We ran CHGNet 0.3.0 (machine-learned potential) on trilayer nickelate Ni₃La₄O₈ ((001)-plane biaxial strain: -1%) and found that its cell volume per atom is 13.7 A^3/atom. Experiment gives unstrained Ni3La4O8 (I4/mmm) a volume of 13.72 Å³/atom (diffraction). We ran PBE on Gd₂O₃ (P6/mmm, no. 191) and found that its cell volume per atom is 19.8 A^3/atom. As measured, Gd2O3 (Ia-3) has a volume of 15.70 Å³/atom (diffraction). We ran PBEsol on NbYO₄ (P4̄m2, no. 115) (5 GPa) and found that its cell volume per atom is 11.0 A^3/atom. As measured, NbYO4 (C2/c) at ambient pressure has a volume of 12.36 Å³/atom (diffraction). We ran PET-OMAD-S (machine-learned potential) on ZnCdSi₂O₆ (R3, no. 146) (+3% strain applied along the [11̄00] axis) and found that its cell volume per atom is 9.9 A^3/atom.